First-principles data

* TiPdSi(001) surface (space group #62): learned potential, on a structure that it relaxed and DFT didn't CO adsorption energy from a machine learning potential (structure relaxed with that potential, not DFT) -1.40 eV
* Ga16Al16BiAs31 (space group #42): r2SCANh theoretical band-gap energy 1.8 eV
* TiPd2(110) surface (space group #139): DFT (r2SCAN) work function φ 4.4 eV
* DyMn2Si2(103) surface (space group #139): DFT (r2SCAN) Ead of H using r²SCAN -0.46 eV, r2SCAN Ead(NH2) -0.94 eV, r²SCAN adsorption energy difference ΔE_H − ΔE_NH2 0.48 eV
* Sc2(CN2)3 (space group #167): HISS theoretical HISS band gap 5.34 eV, offset of the lowest direct gap above the band gap calculated with HISS 0.05 eV
* ordered Hg0.5Cd0.5 (space group #166): DFT (r2SCAN) shear modulus G 5 GPa, Young's modulus (Y) 14 GPa
* Cu8Sn3AsS12 (space group #1): B3LYP cell volume per atom 21 Å³/atom
* Lu3SbO7 (space group Cmcm), (011) surface: r2SCAN+rVV10 EA (semi-local DFT) 2.91 eV, semilocal IP 6.38 eV
* RbCdBr3 (space group Pnma): r2SCAN+U, scaled to measurement r²SCAN+U emission energy Eem of Mn²⁺ 1.98 eV
* MoSi15(CN2)8N16 (space group #1): DFT (r2SCAN) bulk modulus B 88 GPa
* AsO2 (space group Pnma): r2SCAN+D4 cell volume per atom 14 Å³/atom [observed: volume 13.63 Å³/atom (diffraction)]
* Ba2ZnO3 (space group #15): DFT (PBEsol) shear modulus G 36 GPa, Young's modulus (Y) 95 GPa
* rhombohedral perovskite KNbO3: DFT (r2SCAN) crystallographic density Dx 4.60 g/cm3, ΔE vs. competing phases -65 meV per atom, cohesive energy of the solid 5.92 eV per atom [observed: KNbO3 (perovskite type): density 4.62 g/cm³ (X-ray cell volume)]
* HfTeSe4 (space group #10): r2SCAN+rVV10 crystallographic density Dx 6.42 g/cm3, ΔE vs. competing phases 31 meV per atom, cohesive energy of the solid 4.09 eV per atom
* Cu2SnTe3 (space group Cc), (13-3) surface: r2SCAN+rVV10 E_surf 0.4 J m-2
* CaRh6Si3As (space group #187): DFT (r2SCAN) cell volume per atom 15 Å³/atom